According to PBEsol, InPd (Pm3̄m) has a volume of 17.1 Å³ per atom. According to r2SCAN+SOC, AgCdIn₂Sr₂ (Cm) has a volume of 28.4 Å³ per atom. According to r²SCAN, CMoTi₂ (C2/m) has a volume of 13.2 Å³ per atom. Experiment gives Ba3Lu4O9 (R3) a volume of 16.24 Å³/atom (diffraction). According to CHGNet 0.3.0+D3(BJ) (machine-learned potential), Ba₃Lu₄O₉ (R3) has a volume of 16.0 Å³ per atom.